Lattice constant a: theory against experiment

Ca3Co2O6 (R-3c)
- calculated, PBE+U: 9.116 Å
- calculated, r²SCAN: 9.029 Å
- calculated, HSE: 9.055 Å
- measured: 9.079 Å (K4CdCl6 type)

CaHCl (P4/nmm)
- calculated, GGA-PBE: 3.739 Å
- measured: 3.844 Å (powder, Guinier X-ray diffraction)
- measured: 3.851 Å (PbFCl type)
- measured: 3.843 Å (PbFCl type)

Lu2Ru2O7 (Fd-3m)
- calculated, r²SCAN: 10.05 Å
- measured: 10.075 Å (neutron diffraction)
- measured: 10.103 Å (pyrochlore)

Li3NbO4 (I-43m)
- calculated, r²SCAN: 8.386 Å
- calculated, HSE: 8.385 Å
- measured: 8.433 Å (cubic, powder X-ray diffraction)